* Ir3Pt2CoFe2 [No. 25], -2% biaxial strain in the (010) plane: PBEsol mean atomic volume 13.0 Å³/atom
* ordered Hg0.75Zn0.25Te [No. 115], +2.4% biaxial strain in the (001) plane: LDA mean atomic volume 32.3 Å³/atom
* Sn3MoS8 [No. 166]: PBE mean atomic volume 24.0 Å³/atom
* ordered Ta0.5Nb0.5P [No. 44], -1% uniaxial strain along [100]: PBEsol mean atomic volume 15.5 Å³/atom
* AlBP2 [No. 12]: vdW-DF-C09 mean atomic volume 15.3 Å³/atom
* TlFe3Te3 [No. 176], +1.6% uniaxial strain along [0001]: CHGNet 0.3.0 (machine-learned potential) mean atomic volume 24.0 Å³/atom; vs measured: unstrained TlFe3Te3 (P63/m): volume = 22.84 Å³/atom (diffraction)
* LuGe2 [No. 65], +2% biaxial strain in the (100) plane: rev-vdW-DF2 (remark: doubtful: the cell isn't fully relaxed) mean atomic volume 20.8 Å³/atom
* In6TeSe2S3 [No. 8]: PBE+D3(BJ) mean atomic volume 28.8 Å³/atom